DFT results

formula & symmetry & system & measured & theory & remark & result \\
\hline
monoclinic C$_{6}$H$_{10}$F$_{6}$N$_{2}$Si & P2/c & - & volume 9.40 Å³/atom (100 K, diffraction) & rVV10 & - & volume 9 A^3/atom \\
H4GeNI3 & R3 & - & - & r²SCAN+rVV10 & doubtful: it relaxed to a cell whose proportions differ from the given one's by over 8% & theoretical energy gap 0.9 eV \\
tetragonal Zr$_{2}$ZnAl & P4/mmm & - & - & DFT (PBEsol) & - & elastic stiffness constant C$_{13}$ 91.78 GPa; elastic stiffness constant C$_{33}$ 150.6 GPa; elastic stiffness constant C$_{44}$ 90.30 GPa; isotropic Poisson ratio (VRH) 0.318; longitudinal wave speed c$_{L}$ in a polycrystal 5.251 km/s; v$_{t}$ (polycrystal) 2.715 km/s \\
hexagonal Ba$_{3}$As$_{2}$Sb & P$\bar{6}$2m & (10$\bar{1}$0) plane strained biaxially by -2.4% & - & DFT (PBEsol) & - & volume 36 A^3/atom \\
orthorhombic NbRuIrCu & Pmmm & (001) in-plane biaxial strain of +2.4%, no out-of-plane cell relaxation & - & rMGGAC & - & density of electronic states g(E) within roughly 0.2 eV on either side of the Fermi level 0.924 states/eV per atom; avg. Fermi velocity v$_{F}$ 2.839 10⁵ m/s \\
orthorhombic Au$_{2}$SnS$_{2}$Se & Cmc2$_{1}$ & - & - & PET-OMAD-S+D3(BJ) (machine-learned potential) & - & Voigt–Reuss–Hill shear modulus 7.53 GPa; Young's modulus E in the Hill approximation 20.91 GPa; isotropic Poisson ratio (VRH) 0.389; longitudinal wave speed c$_{L}$ in a polycrystal 2.280 km/s; v$_{t}$ (polycrystal) 0.973 km/s; Debye characteristic temperature from elastic data 115.4 K \\
monoclinic ordered Y$_{2}$Ga$_{0.5}$Sc$_{0.5}$N$_{3}$ & C2/m & - & - & r2SCAN meta-GGA & - & effective mass of electrons 0.30 mₑ \\
Fe2Ir4Pt3 & C2/m & - & - & HISS & not the ground state & total magnetic moment per atom 1.1 μB per atom \\
hexagonal Pt$_{2}$PbGa$_{2}$ & P6$_{3}$/mmc & in the Pt$_{2}$PbSi$_{2}$ lattice & - & r2SCAN meta-GGA & - & theoretical energy gap 0.0 eV \\
trigonal NpH$_{3}$ & P$\bar{3}$m1 & (0001) plane strained biaxially by +3.6% & - & r2SCAN meta-GGA & - & volume 11 A^3/atom \\
rhombohedral Ti$_{3}$MoCu$_{3}$ & R3m & - & - & r2SCAN meta-GGA & - & theoretical energy gap 0.0 eV \\
tetragonal Mn$_{2}$Fe$_{5}$Pt & P4mm & - & - & DFT (PBEsol) & - & enthalpy of formation 0.0 eV/atom \\
MgGeS2 & P4/mmm & - & - & PET-OMat-S (machine-learned potential) & - & elastic stiffness constant C$_{44}$ 34.64 GPa; isotropic Poisson ratio (VRH) 0.232; longitudinal wave speed c$_{L}$ in a polycrystal 6.031 km/s; v$_{t}$ (polycrystal) 3.561 km/s; Debye characteristic temperature from elastic data 439.9 K \\
Re4FeAl5 & P4/mmm & - & - & HSE06 hybrid DFT & doubtful: it includes the strain energy of another functional's geometry & enthalpy of formation 0.1 eV/atom \\
tetragonal TaPt$_{6}$Ge & P4/mmm & - & - & HSE06 hybrid DFT & - & bulk modulus 248 GPa \\
cubic Zn$_{3}$CuS$_{4}$ & P$\bar{4}$3m & uniaxial strain ∥ [111]: +1% & - & v2-sregTM & - & density of electronic states g(E) within roughly 0.2 eV on either side of the Fermi level 0.634 states/eV per atom \\
cubic Au$_{3}$PS$_{4}$ & P$\bar{4}$3m & - & - & DFT (PBEsol) & - & volume 21 A^3/atom \\
CdMg5Te6 & P3m1 & - & - & DFT-LDA & - & theoretical minimum direct energy gap 1.509 eV \\
tetragonal Cd$_{4}$Ag$_{5}$ & I4/mmm & - & - & SevenNet-0 (machine-learned potential) & - & minimum optical phonon frequency ω$_{min}$ at the Γ point (imaginary modes negative) 58.95 cm^-1 \\
hexagonal ordered GaSe$_{0.5}$S$_{0.5}$ & P$\bar{6}$m2 & - & - & DFT-LDA & - & minimum optical phonon frequency ω$_{min}$ at the Γ point (imaginary modes negative) 16.30 cm^-1 \\
trigonal Sn$_{7}$C$_{7}$Si$_{2}$ & P3m1 & - & - & r²SCAN-L & doubtful: it includes the strain energy of another functional's geometry & enthalpy of formation 1.0 eV/atom \\
TiSnS2Se2 & C2/m & +1.6% biaxial strain in the (100) plane & - & rVV10 & - & volume 24 A^3/atom \\
monoclinic K$_{4}$Ag$_{3}$AuZr$_{2}$S$_{8}$ & C2 & under uniaxial strain of +1.6% in the [001] direction, other dimensions fixed & - & DFT (PBEsol) & doubtful & hole effective mass (harmonic mean over directions) 0.759 mₑ \\
triclinic C8H24Cl2AuN4O8 & P-1 & - & - & r²SCAN+D3(BJ) & - & enthalpy of formation -0.2 eV/atom \\
monoclinic B$_{6}$As$_{5}$Sb & Pm & - & - & GFN1-xTB (tight binding) & - & hole effective mass (harmonic mean over directions) 0.202 mₑ; Voigt–Reuss–Hill shear modulus 119.4 GPa; Young's modulus E in the Hill approximation 283.6 GPa; isotropic Poisson ratio (VRH) 0.188; Vickers hardness (empirical model) 18.03 GPa \\
tetragonal HfFe$_{4}$Al$_{8}$ & I4/mmm & under 10 GPa pressure & - & DFT-LDA & - & density of electronic states g(E) within roughly 0.4 eV on either side of the Fermi level 0.556 states/eV per atom; spin polarization near the Fermi level -3.52 %; largest atomic spin magnetic moment 1.025 Bohr magnetons; MAE (positive for easy axis) -0.130 meV atom⁻¹; magnetocrystalline anisotropy energy density (positive for an easy axis) -1.662 MJ/m³; M$_{orb}$ for the most magnetic atomic species 0.023 Bohr magnetons \\
Cd3HgZn4Te8 & R3m & - & - & PET-OMat-S (machine-learned potential) & - & enthalpy of formation -0.4 eV/atom \\
W2Mo2SSe7 & P3m1 & +1.5% biaxial strain in the (0001) plane & - & rev-vdW-DF2 & - & volume 21 A^3/atom \\
tetragonal C & I4/mmm & - & C (phase not stated): band gap 5.47 eV (300 K) & HSE06+D3(BJ) & - & theoretical energy gap 0.0 eV \\
hexagonal ordered ZrSb$_{0.5}$P$_{0.5}$ & P6$_{3}$/mmc & - & - & DFT (PBEsol) & - & density of electronic states g(E) within roughly 0.2 eV on either side of the Fermi level 0.241 states/eV per atom \\
rhombohedral Lu$_{6}$MoO$_{12}$ & - & - & - & PET-OMat-S (machine-learned potential) & - & Voigt–Reuss–Hill shear modulus 70.82 GPa; Young's modulus E in the Hill approximation 184.0 GPa; elastic stiffness constant C$_{11}$ 239.3 GPa; elastic stiffness constant C$_{12}$ 119.3 GPa; elastic stiffness constant C$_{13}$ 94.71 GPa; elastic stiffness constant C$_{33}$ 278.2 GPa \\
tetragonal CuNi$_{5}$Al$_{2}$ & I4/mmm & - & - & DFT (PBEsol) & without LO-TO splitting & highest phonon wavenumber at q = 0 (without LO–TO splitting) 353 cm^-1 \\